Simulation summary

K2Zn3RhF12 (C2/m) by r²SCAN → magnetization 0.039 T, Fermi-level spin polarization -65 %
CoNi (R-3m, No. 166) by r²SCAN → magnetization 1.39 T, Fermi-level spin polarization -71 % [experiment: CoNi (Fm-3m): saturation moment per atom = 1.2 μB (extrapolated to 0 K and infinite field, magnetic induction)]
Cl<sub>6</sub>PuRbSc (P-31c, No. 163) by r²SCAN+rVV10 → magnetization 0.24 T
AmB<sub>3</sub>O<sub>10</sub>Yb<sub>4</sub> (Cm, No. 8) by r²SCAN → magnetization 0.015 T, Fermi-level spin polarization -45 %
Br<sub>12</sub>CsV<sub>3</sub> (R3c, No. 161) by r²SCAN+U+rVV10 → magnetization 0.066 T, Fermi-level spin polarization 100 %
Ru<sub>2</sub>SnU<sub>2</sub> (P4/mbm, No. 127) by r²SCAN → magnetization 0.38 T, Fermi-level spin polarization 48 %
F<sub>8</sub>Sn<sub>2</sub>V (C2/m, No. 12) by r²SCAN+U+rVV10 → magnetization 0.070 T
Tl2La2PaS6 (C2/m) by r²SCAN+rVV10 → magnetization 0.035 T
B<sub>4</sub>CeO<sub>12</sub>Y<sub>3</sub> (R32, No. 155) by r²SCAN+U → magnetization 0.046 T
BaO<sub>6</sub> (Pbca, No. 61) by r²SCAN → magnetization 0.21 T, Fermi-level spin polarization -100 %
Fe<sub>2</sub>Sc (Fd-3m, No. 227) by r²SCAN → magnetization 0.89 T, Fermi-level spin polarization -30 % [experiment: Fe2Sc (P63/mmc): net moment = 0.967 μB/atom (at 4.2 K, by magnetometry)]
LaLi<sub>2</sub>O<sub>2</sub>PuSe<sub>2</sub> (P4mm, No. 99) by r²SCAN → magnetization 0.39 T